Computed values

r²SCAN predicts that BaCu2Te2 (No. 62) has a r2SCAN gap without SOC of 0.77 eV.

r²SCAN gives silver antimony sulfide (No. 62) a r2SCAN gap without SOC of 1.48 eV. In the lab, AgSbS2 (miargyrite, monoclinic, Cc) shows a band gap of 1.72 eV (powder, diffuse reflectance spectroscopy).

r²SCAN gives LiSnO(AsO4) (No. 15) a r2SCAN gap without SOC of 2.95 eV.

r²SCAN gives C8H10N2OS (No. 2) a r2SCAN gap without SOC of 3.58 eV.

r²SCAN gives Cs3Ca2SnCl9 (No. 164) a r2SCAN gap without SOC of 4.15 eV.

r²SCAN gives C2H10N12O (No. 2) a r2SCAN gap without SOC of 3.68 eV.

r²SCAN predicts that NaBeAs (P63/mmc) has a r2SCAN gap without SOC of 1.66 eV.

r²SCAN gives Cu2MgSiSe2S2 (No. 42) a r2SCAN gap without SOC of 1.67 eV.

r²SCAN predicts that CsGaThS4 (No. 11) has a r2SCAN gap without SOC of 2.59 eV.

r²SCAN predicts that Rb2SrCl4 (No. 55) has a r2SCAN gap without SOC of 5.68 eV.

r²SCAN predicts that Na2Ga2GeS6 (Fdd2) has a r2SCAN gap without SOC of 3.25 eV. Measurements on it find a band gap of 3.1 eV.

r²SCAN gives C7H4N2F2 (No. 2) a r2SCAN gap without SOC of 3.44 eV.